Calculated properties

| Formula | Symmetry | System | Method | Remark | Result | measured |
|---|---|---|---|---|---|---|
| altaite (lead(II) telluride) | - | (001) facet, 6.4 Å film | DFT-LDA | - | VBM depth below vacuum 4.70 eV | PbTe (Fm-3m): ionisation energy 5 eV (photoemission threshold) |
| NbTaC2 | P4/mmm | (110) surface, 11.2 Å film | DFT-LDA | doubtful: it includes the strain energy of another functional's geometry | surface energy per unit area 1.99 J m⁻² | - |
| wurtzite GaSb | P63mc | (11-20) surface, 10.7 Å film | PBE+D3 | - | electron affinity (EA) 3.71 eV | GaSb (zinc blende, F-43m): electron affinity 4.06 eV |
| CdI2-type MgBr2 | P-3m1 | S substituting for Br, under -0.5% of biaxial strain in the (0001) plane, 1 in 18 | vdW-DF-cx | - | cell spin magnetic moment 1 μB; largest local magnetic moment (spin contribution) 0.684 μB | - |
| monoclinic Ga3SeS2 | C2/m | - | SevenNet-l3i5+D3(BJ) (machine-learned potential) | - | polycrystalline shear modulus in the Voigt-Reuss-Hill approximation 13.91 GPa; isotropic Young's modulus in the Voigt–Reuss–Hill (VRH) scheme 37.23 GPa | - |
| WTiTe3S | - | 2D sheet | revPBE | - | calculated band gap 0.00 eV | - |
| tetragonal Zr2HfN3 | I4/mmm | - | PET-MAD-S 1.6 (machine-learned potential) | - | lowest optical phonon frequency at Γ (imaginary shown as negative) 116.7 1/cm | - |
| trigonal MoWTa (11-20) surface | P3m1 | 6.8 Å film | GGA-PBE | - | calculated band gap 0.00 eV | - |
| trigonal W2Nb2SSe7 | P3m1 | neutral W on the Nb site (site 1 of 2), 48-atom cell | PBE+D3(BJ) | - | mean radial displacement of the defect's first coordination shell (positive outward) -0.040 Å; maximum host-atom displacement 0.073 Å | - |
| monoclinic SnSSe | C2 | substitutional As impurity at the Se site (site 2 of 2), 1 in 8 | GGA-PBE | - | cell parameter a 13.05 Å; lattice parameter b 7.622 Å; cell parameter along the c axis 7.679 Å; average nearest-neighbor distance at the 3-coordinate dopant site 2.722 Å; lattice volume change on a per-atom basis 0.330 % | - |
| trigonal tellurium (0001) surface | - | 6.0 Å film | DFT-LDA | - | VBM depth below vacuum 5.53 eV | Te (P3121): ionisation energy 4.9 eV (sum of gap and electron affinity) |
| cubic Pt4LiNa | F-43m | substitutional Pb impurity at the Na site, 1 in 4 | GGA-PBE | - | density of states within about 0.4 eV of the Fermi energy 0.382 states/eV per atom | - |
| zinc-blende SiGe (110) surface | - | 4.0 Å film, hydrogen-capped | GGA-PBE | - | calculated band gap 2.15 eV | Si0.5Ge0.5 (alloy, amorphous): optical gap 1.45 eV (film, hydrogenated a-Si,Ge:H, about 50 at.% Ge, glow discharge, Tauc plot) |
| cubic aluminium phosphide (110) surface | - | 5.8 Å film | GGA-PBE | - | surface energy per unit area 0.95 J m⁻² | - |
| cubic Zr2CaBaO6 | Fm-3m | - | GGA-PBE | doubtful | directional harmonic mean hole mass ⟨1/m_h*⟩⁻¹ 1.293 mₑ | - |
| Mo2WS2Se4 | - | neutral W on the Se site (next to 1 Mo and 2 W) in a sheet, 27-atom cell | revPBE | - | calculated max. energy gap near E_F 0.641 eV; calculated energy gap between occupied and unoccupied states 0.000 eV | - |
| SnF2 | P212121 | neutral Cu interstitial, 24-atom cell, Sn-rich | DFT-LDA | - | formation energy 2.48 eV | - |
| hexagonal MoTiN2 (11-20) surface | P6_3/mmc | 5.7 Å film | GGA-PBE | doubtful | density of states within about 0.2 eV of the Fermi energy 0.434 states/eV per atom | - |
| monoclinic ZrHfSe4 | C2/m | 2D sheet, 2 layers | HSE06@PBE | - | calculated band gap 1.10 eV | - |
| Fe3Ni | Fm-3m | (110) surface, 6.0 Å film | PET-OMat-S (machine-learned potential) | - | surface energy per unit area 2.17 J m⁻² | - |
| cubic strontium titanium oxide | - | substitutional Nb impurity at the Ti site, 1 in 8 | WC | doubtful: it includes the strain energy of another functional's geometry | energy of substitution 1.35 eV | - |
| ferrite (elemental iron) | - | (001) facet, 12.7 Å film | GGA-PBEsol | - | surface energy per unit area 3.10 J m⁻² | Fe (Im-3m): mean surface energy 1.95 J/m² (in ultra high vacuum or helium) |
| chalcopyrite ZnSnP2 | I-42d | (110) surface, 6.0 Å film | GGA-PBEsol | - | VBM depth below vacuum 5.19 eV | ZnSnP2 (I-42d): ionisation energy 5.2 eV |
| tetragonal Cu3Si (tricopper silicide) | I4/mmm | (100) facet, 3.6 Å film | GGA-PBEsol | - | surface energy per unit area 1.58 J m⁻² | - |